Simulation summary

rubidium palladium oxide (Rb2PdO2) in Immm, No. 71 was studied in SevenNet-0 (machine-learned potential), where its enthalpy of formation equals -0.95 eV atom⁻¹.
Within HSE, zinc arsenide (ZnAs2) in P4_32_12, No. 96 is found to have an enthalpy of formation of -0.24 eV atom⁻¹. As measured, ZnAs2 (P21/c) has a formation enthalpy of -73.61 kJ/mol, or -0.2543 eV/atom (emf of a molten-salt cell).
PbCd4Te5 in Imm2 was studied in MS2 (remark: doubtful: it includes the strain energy of another functional's geometry), where its enthalpy of formation equals -0.32 eV atom⁻¹.
intermetallic Ta4Nb3W3 in Amm2, No. 38 was studied in mBEEF (remark: doubtful: it includes the strain energy of another functional's geometry), where its enthalpy of formation equals -0.04 eV atom⁻¹.
Within HSE, VPd5Cu4 in P4/mmm (remark: doubtful: it includes the strain energy of another functional's geometry) is found to have an enthalpy of formation of -0.28 eV atom⁻¹.
calcium palladium silicide (Ca2Pd3Si) in R-3m, No. 166 was studied in MS1 (remark: doubtful: it includes the strain energy of another functional's geometry), where its enthalpy of formation equals -0.77 eV atom⁻¹.
BaUO4 in Pbcm was studied in SevenNet-0 (machine-learned potential), where its enthalpy of formation equals -3.27 eV atom⁻¹. As measured, it has a formation enthalpy of -1997.1 kJ/mol.
Within r²SCAN, intermetallic Pt4Au5 in I4/mmm, No. 139 is found to have an enthalpy of formation of 0.04 eV atom⁻¹.
Within PET-OMat-S (machine-learned potential), Hg2MgBe2Se3Te2 in Cm, No. 8 is found to have an enthalpy of formation of -0.44 eV atom⁻¹.
TaAlSi in P3212 was studied in rev-vdW-DF2 (remark: doubtful: it includes the strain energy of another functional's geometry), where its enthalpy of formation equals -0.33 eV atom⁻¹.
Sc3RhGaAl2Ge2 in Amm2 was studied in AM05 (remark: doubtful: it includes the strain energy of another functional's geometry), where its enthalpy of formation equals -0.86 eV atom⁻¹.
intermetallic Zr2Rh12AlGa in I4/mmm, No. 139 was studied in OFR2 (remark: doubtful: it includes the strain energy of another functional's geometry), where its enthalpy of formation equals -0.53 eV atom⁻¹.